Computed values

crystal, symmetry, case, expt., method, remark, result
Zr2RuGe2, P4/mbm, "neutral missing ruthenium atom (V_Ru), 30-atom cell, from the pure elements", -, r2SCAN, -, formation energy E_f 2.27 eV
CaLa2P, R-3m, "(11-20) surface, 4.0 Å film", -, r2SCAN, -, mean density of states in a window of roughly ±0.2 eV centred on EF 1.450 states/eV per atom
B19 WIr(001) surface, -, 9.6 Å film, -, PET-OMat-S (machine-learned potential), -, surface energy 2.46 J/m^2
SrRhCoSi2, I-4m2, "neutral Co vacancy, 25-atom cell, from the pure elements", -, PBEsol, -, formation energy E_f 1.98 eV
Hf2Ta2S5Se3, P3m1, "neutral selenium antisite on the sulfur site (Se_S) (site 5 of 5), 36-atom cell, from the pure elements", -, r²SCAN+D3(BJ), -, formation energy E_f 0.41 eV
Ga2ScAlO6, R3, -, -, HSE06, doubtful, hole eff. mass (directional harmonic avg.) 2.012 m0
BiMnSe3(010) surface, P21/m, 7.3 Å film, -, PBEsol, -, workfunction 4.65 eV
scheelite-type calcium tungstate(101) surface, -, 9.5 Å film, -, r2SCAN, -, electron affinity χ 1.66 eV
MgNd2Ni2, P4/mbm, -, a = 7.525 Å (X-ray diffraction), PBEsol, -, lattice constant a 7.338 Å; cell parameter along the c axis 3.756 Å; crystal density 7.064 g/cc; nearest-neighbor distance averaged over all atoms 2.758 Å; smallest interatomic separation 2.598 Å
ScIr2Ga4, R-3m, -, -, r2SCAN, -, mean density of states in a window of roughly ±0.4 eV centred on EF 0.424 states/eV per atom
LaIr2GeSi, I4mm, -, -, r2SCAN, -, lattice constant a 4.159 Å; cell parameter along the c axis 10.51 Å
NbCo(001) surface, Pnma, 5.0 Å film, -, HSE06, doubtful: it includes the strain energy of another functional's geometry, surface energy 2.51 J/m^2